InAlAs2 (Pmn21)
functional: HSE06@PBE
calculated smallest direct gap: 1.310 eV

NaLiSe (F-43m), -2.25% biaxial strain parallel to (001), zero out-of-plane strain
functional: LDA
calculated smallest direct gap: 2.708 eV

α-B (R-3m)
functional: PBEsol
calculated smallest direct gap: 1.664 eV
experimental value: B (amorphous): smallest direct gap 1.38 eV (film, from spectral dependence of imaginary permittivity, optical constants)

orthorhombic PbF2, -0.5% (010) biaxial strain
functional: HSE06@PBE
calculated smallest direct gap: 5.781 eV
experimental value: unstrained PbF2 (cubic, Fm-3m): band gap 5.0 eV

ordered Ga0.5Al0.5P0.5As0.5 (Pmm2)
functional: GW (G₀W₀@PBE)
calculated smallest direct gap: 2.088 eV

Be3ZnO3Se (Pm), [100] axis strained uniaxially by +0.75%
functional: HSE06@PBE
calculated smallest direct gap: 1.253 eV

SeS2 (C2), -2% biaxial strain in the (010) plane
functional: PBE0
calculated smallest direct gap: 3.381 eV

ordered In0.2Ga0.8N (R3m), +4.5% shear, axes [11-20] and [1-100]
functional: r²SCAN
calculated smallest direct gap: 0.720 eV
experimental value: In0.2Ga0.8N (alloy, P63mc): band gap 2.4 eV (film, 298 K, n-type, corrected for Fermi energy using interpolated electron mass, resonant Raman scattering)

Bi3AsO7 (P-1)
functional: r2SCAN+rVV10
calculated smallest direct gap: 2.543 eV

cubic SrTiO3 (Pm-3m)
functional: HSE06
calculated smallest direct gap: 3.627 eV
experimental value: smallest direct gap 3.75 eV (perovskite, ellipsometry)

ordered HfSn0.5Si0.5O4 (I-4m2), +2% biaxial strain parallel to (100), zero out-of-plane strain
functional: HSE06@PBE
calculated smallest direct gap: 4.676 eV

Ga3V3N8 (Pm), -1.5% uniaxial strain along [001]
functional: PBEsol
calculated smallest direct gap: 0.918 eV